Compound	Symmetry	Case	Functional	Remark	Result	experimental value
Sc2GeSiO7	Cm	-	MACE-MPA-0 (machine-learned potential)	-	formation energy -3.02 eV atom⁻¹	-
hexagonal-diamond Ge	-	+2.4% equibiaxial strain in (0001), other strain components zero	Tersoff (force field)	without LO-TO splitting	highest Γ-point phonon frequency 317 cm⁻¹	unstrained Ge (4-layer polytype, P63/mmc): highest zone-centre phonon = 299 cm⁻¹ (powder, Raman)
monoclinic CsF₂N₂Re	C2/c, monoclinic	-1% uniaxial strain parallel to [100]	PBEsol	-	longest N bond length in the first coordination shell 1.743 angstrom; ⟨ε⊥⟩ 0.258 %	-
hexagonal In₂LaNi₃	P6̄2m, hexagonal	-	PBE	-	formation energy -0.32 eV atom⁻¹	-